DFT results

potassium hexatitanate (K2Ti6O13) in No. 12; r2SCAN+rVV10; ρ: 3.36 g/cc; ΔE vs. competing phases: 43 meV atom⁻¹; cohesive energy of the solid: 6.46 eV/atom
NiPt2Zn in I4/mmm; DFT (PBE); V/N: 14.0 Å³/atom
InTe in Fm-3m; r2SCAN meta-GGA; ρ: 6.66 g/cc; cohesive energy of the solid: 2.72 eV/atom; density of states at the Fermi energy: 0.46 per eV per atom [lab value: InTe (tetragonal, I4/mcm): density = 6.29 g/cm³]
ScNi2As2 in No. 139; r2SCAN meta-GGA; total magnetic moment per atom: 0.00 μB per atom
rhombohedral ferric fluoride, transition: Néel; r2SCAN+U fit to orders; MFA antiferromagnetic transition temperature T_N by energy-mapping analysis: 531 K; Curie-Weiss temperature from energy mapping: -566 K; spin-wave bandwidth from exchange constants fitted to magnetic orderings: 55 meV; magnon velocity from energy mapping: 18.3 km/s [lab value: Curie-Weiss temperature = -600 K (rhombohedral, approximate)]
NaFe2F6 in No. 1, start: HSE06; G0W0 from HSE06; HSE06+G0W0 band gap: 3.89 eV; smallest same-spin direct gap from G0W0 on top of HSE06: 5.88 eV; CBM exchange splitting (G0W0, HSE06 starting point): 2.00 eV; exchange splitting of the valence band maximum from G0W0 on top of HSE06: 2.29 eV
LaYOs4B4 in No. 22; r2SCAN meta-GGA; shear elastic modulus: 63 GPa; modulus of elasticity: 172 GPa
Au3In in No. 59; r2SCAN meta-GGA; V/N: 18.4 Å³/atom [lab value: volume = 17.98 Å³/atom (diffraction)]
Sr3Bi2Mn2O9 in Fmm2; r2SCAN meta-GGA; V/N: 14.4 Å³/atom
TmMnCo2Si2 in Pmn21; r2SCAN meta-GGA (remark: 4f moments left out); maximum on-site magnetic moment: 3.49 Bohr magnetons; μ0M: 0.57 T; magnitude of the spin polarisation P at the Fermi energy: 24 %; E(lowest non-FM order) − E(FM): 15 meV per magnetic atom
stannite Cu2CdSnS4 in I-42m; HSE06 hybrid DFT; calculated bandgap energy: 1.07 eV [lab value: band gap = 1.39 eV (tetragonal)]
YNiSi in No. 62; r2SCAN meta-GGA; min. plasma freq. over all directions: 2.77 eV; largest principal value of the plasma frequency tensor: 4.35 eV; √⟨v_F²⟩: 3.67 10⁵ m/s; electron mean free path–resistivity product λρ_0: 16.2 10⁻¹⁶ Ω m²; resistivity × electron MFP, best axis: 9.9 10⁻¹⁶ Ω m²; resistivity–mean free path product along the least favorable axis: 24.9 10⁻¹⁶ Ω m²